{"compound": "rhombohedral ordered ZnIn1.5Al0.5O4", "space_group": "R-3m, No. 166", "method": "r²SCAN+rVV10", "atomic volume [Å³/atom]": 11.8}
{"compound": "orthorhombic Ti2ScN", "space_group": "Cmmm, No. 65", "method": "PBEsol", "Hill-averaged Poisson ratio": 0.258, "polycrystalline longitudinal elastic wave velocity v_l [km/s]": 7.106, "aggregate shear-wave velocity V_S [km/s]": 4.058, "Debye temperature Θ_D from the average sound velocity [K]": 548.2}
{"compound": "orthorhombic ordered AlP0.25As0.75", "space_group": "Pmm2, No. 25", "system": "under uniaxial strain of -4.5% in the [001] direction", "method": "PET-MAD-S 1.6 (machine-learned potential)", "atomic volume [Å³/atom]": 22.0}
{"compound": "orthorhombic PdHf", "space_group": "Cmcm, No. 63", "method": "r2SCAN", "EPC constant λ": 0.454, "electron mean free path at room temperature [nm]": 5.699}
{"compound": "hexagonal HfLuN", "space_group": "P-6m2, No. 187", "method": "SevenNet-l3i5 (machine-learned potential)", "formation energy from the elements [eV per atom]": -1.10}
{"compound": "monoclinic strontium dialuminate", "space_group": "C2/c, No. 15", "system": "-1% biaxial strain parallel to (001)", "method": "SCAN+rVV10", "atomic volume [Å³/atom]": 12.8, "experiment": "unstrained SrAl4O7 (C2/c): volume = 13.03 Å³/atom (diffraction)"}
{"compound": "cubic AgCu2Ru", "space_group": "F-43m, No. 216", "method": "HSEsol", "density of states N(E) averaged over approximately E_F ± 0.2 eV [states/eV per atom]": 0.388, "spin polarization ratio near the Fermi energy [%]": -44.93, "maximum local spin moment [μ_B]": 2.041}
{"compound": "tetragonal AuNiTi2", "space_group": "P4mm, No. 99", "system": "under biaxial strain of +2.4% in the (100) plane, other dimensions fixed", "method": "r2SCAN", "lowest zone-center optical phonon frequency (negative if imaginary) [1/cm]": 109.1}
{"compound": "orthorhombic ordered LuIn0.5Ga0.5N2", "space_group": "Amm2, No. 38", "method": "PBEsol", "Hill shear modulus [GPa]": 41.93, "Hill Young's modulus E_H [GPa]": 114.2, "Hill-averaged Poisson ratio": 0.361, "polycrystalline longitudinal elastic wave velocity v_l [km/s]": 4.843, "aggregate shear-wave velocity V_S [km/s]": 2.256}
{"compound": "cubic AlAu2Y", "space_group": "Fm-3m, No. 225", "method": "MS-PBEl", "density of states N(E) averaged over approximately E_F ± 0.2 eV [states/eV per atom]": 0.412}
{"compound": "monoclinic magnesium molybdate", "space_group": "P21/c, No. 14", "method": "HISS", "remark": "doubtful", "electron effective mass m* [mₑ]": 2.89}
{"compound": "ScInS2", "space_group": "R3m", "method": "r2SCAN", "atomic volume [Å³/atom]": 22.8}